According to PBEsol, Mn2Ga5 (P4/mbm) has a density of states N(E) averaged over approximately EF ± 0.4 eV of 0.454 states/eV per atom, a spin polarization near EF of -21.37 % and a largest local magnetic moment (spin contribution) of 2.077 μB. Experimentally, Mn2Ga5 (P4/mbm) has an ordered moment of 1.777 μB (for Mn, neutron diffraction).
According to HSE06, Pd replacing Zr (Pd_Zr) in Zr3O (P6322) (site fraction 1/18) has a density of states N(E) averaged over approximately EF ± 0.4 eV of 0.440 states/eV per atom.
According to MS-B86bl, Ba3Mg2Al7 (C2/m) has a density of states N(E) averaged over approximately EF ± 0.4 eV of 0.431 states/eV per atom.
According to r2SCAN, a neutral Pd-site vacancy (V_Pd) in PtPdSi (P4/nmm) (24-atom host supercell) has a density of states N(E) averaged over approximately EF ± 0.4 eV of 0.214 states/eV per atom.
At the r2SCAN level, BaPbCu2Te4 (Imma) shows a density of states N(E) averaged over approximately EF ± 0.4 eV of 0.210 states/eV per atom.
According to SG4, a neutral Sr self-interstitial (Sr_i) in Sr2In7Ge (P-4m2) (30-atom host supercell) has a density of states N(E) averaged over approximately EF ± 0.4 eV of 0.423 states/eV per atom.
At the r2SCAN+SOC level, La replacing Ti (La_Ti) (site 2 of 2) in titanium trialuminide (TiAl3) (I4/mmm) (25% La-doped) shows a density of states N(E) averaged over approximately EF ± 0.4 eV of 0.406 states/eV per atom.
At the HSE06 level, Nb4MnRuIr6 (C2/m) shows a density of states N(E) averaged over approximately EF ± 0.4 eV of 0.398 states/eV per atom, a spin polarization near EF of -25.04 % and a largest local magnetic moment (spin contribution) of 3.950 μB.
At the HISS level, La at a substitutional site (La_W) (12-fold site) in beta-tungsten (12.5% La-doped) shows a density of states N(E) averaged over approximately EF ± 0.4 eV of 0.633 states/eV per atom.
At the LDA level, Mo7Ni (Im-3m) shows a density of states N(E) averaged over approximately EF ± 0.4 eV of 0.904 states/eV per atom.
According to SOGGA, Cr replacing Cu (Cr_Cu) in TiCu2Al (Fm-3m) (site fraction 1/16) has a density of states N(E) averaged over approximately EF ± 0.4 eV of 0.464 states/eV per atom.
At the r2SCAN level, a neutral interstitial B atom (B_i) in Sc2ZrGa9 (P4/mmm) (48-atom host supercell) shows a density of states N(E) averaged over approximately EF ± 0.4 eV of 0.340 states/eV per atom.
According to r2SCAN, Ag replacing Ir (Ag_Ir) in BaIrNiSi2 (I-4m2) (site fraction 1/5) has a density of states N(E) averaged over approximately EF ± 0.4 eV of 0.513 states/eV per atom.
At the r2SCAN level, a neutral interstitial H atom (H_i) in NpAsS (P4/nmm) (24-atom host supercell) shows a density of states N(E) averaged over approximately EF ± 0.4 eV of 0.629 states/eV per atom, a spin polarization near EF of 67.15 %, a M_tot per cell of 28.08 μB and a largest local magnetic moment (spin contribution) of 3.640 μB.
At the r2SCAN level, Sr2Cu3InSn4 (C222) shows a density of states N(E) averaged over approximately EF ± 0.4 eV of 0.296 states/eV per atom.
According to HISS, a neutral Si-on-Rh antisite (Si_Rh) (5-fold site) in MgRh6Si4 (P-6m2) (33-atom host supercell) has a density of states N(E) averaged over approximately EF ± 0.4 eV of 0.237 states/eV per atom.